First-principles data

HfCoGe₂Si₂ in R3m by r²SCAN -> formation energy -0.26 eV per atom
zirconium digermanide in P2₁/m by GGA-PBEsol -> calculated band gap 0.00 eV [observed: ZrGe2 (oC12 (ZrSi2), Cmcm): band gap = 0 eV (a metal, no gap)]
Cs₂MgH₄ in I4/mmm by RPA@r2SCAN -> formation energy -0.34 eV per atom
ordered In₀.₅Al₀.₂₅Ga₀.₂₅Se in P1, ε_biax = +0.8% in the (001) plane by PET-MAD-S 1.6 (machine-learned potential) -> energy relative to the unstrained cell 2.099 meV/atom, mean in-plane stress, positive in tension 0.495 GPa
RuCuGa₂ in P4/mmm, keeping the RuIrGa₂ lattice by HSE -> density of states within about 0.2 eV of the Fermi level 0.291 states/eV per atom
BaEuRu₂Ir₂Ge₄ in C222 by GGA-PBEsol -> bulk modulus 103 GPa
ordered SrAuAs₀.₇₅P₀.₂₅ in Imm2, ε_biax = -1.5% in the (001) plane by HSE (remark: without LO-TO splitting) -> highest zone-center phonon frequency 305 cm⁻¹
M'-type gadolinium orthotantalate, ε_biax = +1% in the (001) plane by r²SCAN -> net magnetic moment 1.17 μB per atom [observed: unstrained GdTaO4 (C2/c): saturation moment per atom = 1.147 μB (powder, saturating magnetisation at 2 K and 9 T)]